First-principles data

Within GFN1-xTB (tight binding), InGaPAs in P3m1 (-0.8% biaxial strain in the (0001) plane) (remark: without LO-TO splitting) is found to have a highest phonon wavenumber at q = 0 (without LO–TO splitting) of 322 cm⁻¹.

monoclinic Au₁₀BiSn in C2 was studied in MACE-MPA-0 (machine-learned potential) (remark: without LO-TO splitting), where its highest phonon wavenumber at q = 0 (without LO–TO splitting) equals 118 cm⁻¹.

Within DFT (PBEsol), Cs2SiF6 in Fm-3m (remark: without LO-TO splitting) is found to have a highest phonon wavenumber at q = 0 (without LO–TO splitting) of 712 cm⁻¹. In the lab, it shows a highest zone-centre phonon of 723 cm⁻¹ (powder, infrared absorption in Nujol mull).

Within DFT (PBEsol), rhombohedral InN₂Sc in R3̄m (+1% biaxial strain in the (11-20) plane) (remark: without LO-TO splitting) is found to have a highest phonon wavenumber at q = 0 (without LO–TO splitting) of 571 cm⁻¹.

Within r2SCAN meta-GGA, rhombohedral carbon in R3̄ (remark: without LO-TO splitting) is found to have a highest phonon wavenumber at q = 0 (without LO–TO splitting) of 1284 cm⁻¹. Experimentally, C (diamond, Fd-3m) has a highest zone-centre phonon of 1332.3 cm⁻¹ (triply degenerate, only first-order mode, Raman).

Within PET-OMat-S+D3(BJ) (machine-learned potential), monoclinic indium(II) sulfide in C2/m (remark: without LO-TO splitting) is found to have a highest phonon wavenumber at q = 0 (without LO–TO splitting) of 287 cm⁻¹. In experiments on InS (Pnnm), the highest zone-centre phonon is 317.6 cm⁻¹ (single crystal, 300 K, Raman scattering).

orthorhombic C₂TiW in Pmm2 was studied in MACE-MPA-0 (machine-learned potential) (remark: without LO-TO splitting), where its highest phonon wavenumber at q = 0 (without LO–TO splitting) equals 601 cm⁻¹.

Within DFT (PBE), K2NaCl3 in P-3m1 (remark: without LO-TO splitting) is found to have a highest phonon wavenumber at q = 0 (without LO–TO splitting) of 197 cm⁻¹.